Simulation summary

With r2SCAN, we obtain for rock-salt silver(I) chloride [Fm3̄m, #225] (at 2 GPa) a mean atomic volume of 20.5 A^3/atom. In the lab, AgCl (Fm-3m) at ambient pressure shows a volume of 21.33 Å³/atom (diffraction).
With PBEsol, we obtain for GePdSi [P4/nmm] a mean atomic volume of 16.0 A^3/atom.
With Stillinger-Weber (force field), we obtain for CdHgSSe [P3m1, #156] a mean atomic volume of 26.4 A^3/atom.
Calculations on ordered Ga₀.₅Al₀.₅Sb [P4̄m2, #115] ((001)-plane biaxial strain: -1.2%) with r2SCAN yield a mean atomic volume of 28.8 A^3/atom.